Calculations on ZnGeN2 (P3m1) with GGA-PBEsol yield a mean atomic volume of 11.5 A^3/atom. In the lab, ZnGeN2 (Pna21) shows a volume of 11.40 Å³/atom (diffraction). Calculations on rock-salt ScN with AM05 yield an isotropic aggregate VP of 9.896 km s⁻¹, a transverse wave speed cT in a polycrystalline solid of 6.149 km s⁻¹ and a Debye temperature from elastic constants of 903.2 K. As measured, ScN (Fm-3m) has a Debye temperature of 721 K. Calculations on TiW intermetallic (Cmmm) (shear strain of +3.6% between the [010] and [100] directions) with GGA-PBEsol yield a density of states within about 0.2 eV of the Fermi energy of 1.350 states/eV per atom, a mean magnitude of the group velocity on the Fermi surface of 4.132 10⁵ m/s, a strain energy of 4.919 meV/atom and a shearing stress of 2.826 GPa. With GGA-PBEsol, we obtain for Hg5SeTe4 (R3m) (at the lattice parameters of Cd5SeTe4) a mean NN distance of 2.759 Å and an average nearest-neighbor distance at the 4-coordinate Hg site of 2.778 Å. Calculations on HfSi2C3 (Cmc21) with GGA-PBEsol yield a bulk modulus of 198 GPa. With GGA-PBE, we obtain for the erbium nickel boride ErNi4B4 (P4_2/n) an enthalpy of formation of -0.41 eV/atom. With rev-vdW-DF2, we obtain for orthorhombic PdS2 (-1.5% equibiaxial strain in (001)) a strain energy of 3.693 meV/atom and a mean in-plane stress (negative in compression) of -2.381 GPa. Calculations on IrRhAl2 (P4/mmm) with GGA-PBE yield an enthalpy of formation of -1.00 eV/atom. Calculations on the scandium indium nitride ScInN2 (R-3m) (-1% equibiaxial strain in (0001)) with GGA-PBEsol yield an a of 3.219 Å, a c-axis lattice parameter of 15.66 Å, a mass per unit volume of 6.657 g/cm³, a mean NN distance of 2.252 Å, a shortest N–X distance (X in the first shell) of 2.233 Å and a d_max from N to its first coordination shell of 2.310 Å. With GFN1-xTB (tight binding), we obtain for the gallium aluminum nitride Ga5AlN6 (Cm) (+0.8% equibiaxial strain in (010)) a mean atomic volume of 12.9 A^3/atom. Calculations on MnNiGa2 intermetallic (Fm-3m) with GGA-PBE yield a mean magnitude of the group velocity on the Fermi surface of 3.423 10⁵ m/s. With MACE-MPA-0 (machine-learned potential), we obtain for CoIrAgCu intermetallic (P3m1) an elastic stiffness constant C44 of 35.41 GPa, a Poisson's ratio from the Hill-averaged bulk and shear moduli of 0.333, an isotropic aggregate VP of 4.268 km s⁻¹, a transverse wave speed cT in a polycrystalline solid of 2.137 km s⁻¹ and a Debye temperature from elastic constants of 295.5 K.